crystal	symmetry	system	functional	remark	result	experiment
trigonal Ga2Al10SiAs5Sb6	P3m1	middle dopant–dopant configuration	DFT (LDA)	doubtful: it includes the strain energy of another functional's geometry	binding energy Eb of the defect pair (negative for attraction) -0.021 eV	-
monoclinic CsMgTlTe2	C2/m	-	PBEsol+D3(BJ)	doubtful: it includes the strain energy of another functional's geometry	formation energy from the elements -0.68 eV/atom	-
monoclinic Sr6N2OF3	C2/m	-	DFT-PBEsol	-	lowest Γ-point phonon frequency excluding acoustic modes (imaginary reported as negative) 93.90 1/cm	-
Fe7Ir	I4/mmm	-	DFT-HSE06	-	magnetic moment 2.64 Bohr magnetons per atom	-
tetragonal MgLaZn2In	I-4m2	neutral La(In), supercell size: 25 atoms, reference: pure elements	r²SCAN+SOC	doubtful: it includes the strain energy of another functional's geometry	formation energy 1.99 eV	-
tetragonal LaAg2Si2	I4/mmm	(100) slab, d_slab = 4.3 Å	SCAN+rVV10	-	WF 3.76 eV	-
orthorhombic Cs2TlSb	Imm2	(100) slab, d_slab = 11.5 Å	DFT-r2SCAN	-	mean nearest-neighbour (NN) spacing 3.388 Å; separation of the film's two opposite outermost atomic planes 13.44 Å; minimum interatomic distance 2.786 Å	-
ZrS3	P21/m	Pb substituting for Zr, 1 in 8	r²SCAN+D3(BJ)	-	calculated widest DOS gap near the Fermi level EF 0.825 eV; calculated energy separation between the highest filled and lowest empty states 0.271 eV	undoped ZrS3 (P21/m): optical gap 2.0 eV (rounded literature value)